Simulation summary

| crystal | symmetry | system | theory | remark | result | experiment |
|---|---|---|---|---|---|---|
| tetragonal RhCo$_2$Pt$_3$ | #123 | - | PBE | - | cell volume per atom 14 Å³/atom | - |
| cubic Li$_2$PdIn | #216 | - | AM05 | - | DOS within ~0.2 eV of E$_F$ 0.369 states/eV per atom; average band velocity magnitude at E$_F$ 8.872 10⁵ m/s | - |
| Ruddlesden–Popper Ba$_3$Sn$_2$O$_7$ | - | - | PET-OMat-S (machine-learned potential) | - | VRH shear modulus G 60.47 GPa; isotropic Young's modulus in the Voigt–Reuss–Hill (VRH) scheme 152.7 GPa; C$_{11}$ 196.5 GPa; C$_{12}$ 55.96 GPa; C$_{13}$ 66.60 GPa; C$_{33}$ 193.4 GPa | - |
| PdNi5Sn2 | Pmm2 | on the lattice of PdAg5Sn2 | RPBE | - | DOS within ~0.2 eV of E$_F$ 1.265 states/eV per atom; electron spin polarization in an energy window around E$_F$ -35.63 %; highest spin magnetic moment among all atomic sites 0.514 μB | - |
| tetragonal ordered Zr$_{0.5}$Ti$_{0.5}$N | #123 | uniaxial [001] strain of -1.5% | PBEsol | - | average strain perpendicular to the loading direction 0.234 % | - |
| trigonal Ba$_2$SrZr$_2$SnO$_9$ | #156 | (0001) plane strained biaxially by -2% | PBE | - | a-axis length 5.818 Å; cell parameter along the c axis 7.372 Å; crystallographic density D$_x$ 6.205 g/cc; mean nearest-neighbour distance 2.241 Å; minimum distance from Sr to its nearest neighbors 2.898 Å; largest Sr–ligand distance in the first coordination shell 3.007 Å | - |
| wurtzite gallium(III) arsenide | #186 | uniaxial [0001] strain of -0.75% | r2SCAN | - | cell volume per atom 23 Å³/atom | unstrained GaAs (F-43m): volume 22.59 Å³/atom (diffraction) |
| trigonal PbSi$_3$C$_2$Ge$_2$ | #156 | - | PBE | - | DOS within ~0.2 eV of E$_F$ 0.174 states/eV per atom | - |
| orthorhombic hafnium metal | #72 | - | PBEsol | - | calculated energy gap 0.0 eV | Hf (P63/mmc): band gap 0 eV (a metal, no gap) |
| rhombohedral CaSc$_2$SnO$_6$ | #148 | - | SevenNet-l3i5 (machine-learned potential) | without LO-TO splitting | maximum zone-center phonon frequency (no LO-TO splitting) 649 cm-1 | - |
| rhombohedral Zn$_2$AsI | #160 | (0001) plane strained biaxially by +1% | WC | - | E(ε) − E(0) 1.901 meV per atom; avg. in-plane stress (+ = tension) 1.131 GPa | - |
| trigonal HfZrSnS$_6$ | #156 | at the lattice parameters of HfZrSnSe$_6$ | PBE+D3(BJ) | - | m$_e$* 0.61 m0 | - |
| ZrTiCo2Bi2 | P-4m2 | - | GW (G0W0@PBE) | - | calculated lowest direct band-gap energy E$_{dir}$ 1.390 eV | - |
| trigonal Ta$_2$VN$_3$ | #164 | at p = 1.5 GPa | PBEsol | - | DOS within ~0.2 eV of E$_F$ 0.570 states/eV per atom | - |
| Zn2SSe | P3m1 | - | GW (G0W0@PBE) | - | calculated lowest direct band-gap energy E$_{dir}$ 2.477 eV | - |
| tetragonal SrCa$_6$Ge | #123 | at the lattice parameters of SrCa$_6$Pb | PBEsol | - | mean nearest-neighbour distance 3.536 Å; average distance from the Ge site to its 12 nearest neighbors 3.558 Å | - |